Simulation summary

With PET-MAD-S 1.6 (machine-learned potential), we obtain for MoTaC2 (P-6) a mean atomic volume of 12 A^3/atom.

With HSE06+D3(BJ), we obtain for magnesium telluride (MgTe) (P-3m1) a calculated direct gap E_g,dir of 2.703 eV. In the lab, MgTe (F-43m) shows a band gap of 3.5 eV (quoted in the Experimental column of Table 1).

Calculations on AgCuAl2Te4 (I-4) (+2% biaxial strain in the (100) plane) with DFT-r2SCAN yield a wavenumber of the lowest-lying optical phonon at the Brillouin zone centre (negative if imaginary) of 45.69 cm-1, a relative permittivity ε_r (electronic contribution, averaged over directions) of 8.221 and a direction-averaged n(0) of 2.867.

With r2SCAN+D3(BJ)-ATM, we obtain for HfSrF6 (Fm-3m) (initial space group: Fm-3m) a static dielectric constant κ of 5.

With SCAN, we obtain for KLiSTe4 (I-4) a mean atomic volume of 36 A^3/atom.

With DFT-r2SCAN, we obtain for BaMoBiO6 (P312) (on the lattice of BaMoSbO6) a mean NN distance of 2.028 angstrom and an average Bi-site bond length (6 nearest neighbors) of 2.133 angstrom.

With DFT-HSE06, we obtain for ordered Mo2BSn0.5Ge0.5 (P-6m2) a mean atomic volume of 14 A^3/atom.

Calculations on RhLaBN (P4/nmm) with optPBE-vdW yield a DOS within ~0.2 eV of E_F of 0.229 states/eV per atom.

Calculations on RuLu2LiO6 (P21/c) (uniaxial strain ∥ [010]: -2.4%, transverse dimensions constant) with DFT-HSE06 yield a calculated E_gap of 2.2 eV.

Calculations on ZnPtHfMg (F-43m) (under biaxial strain of -0.75% in the (001) plane) with MACE-MPA-0 (machine-learned potential) yield a mean atomic volume of 17 A^3/atom.

Calculations on ordered Sr0.5Ca0.5AlSiO4F (C2) (under biaxial strain of -0.75% in the (010) plane) with DFT-PBEsol yield a strain energy of 1.014 meV/atom and an average in-plane stress (tensile positive) of -1.976 GPa.

Calculations on Sc4S3O3 (C2) with DFT-PBEsol yield an E_f of -2.7 eV per atom.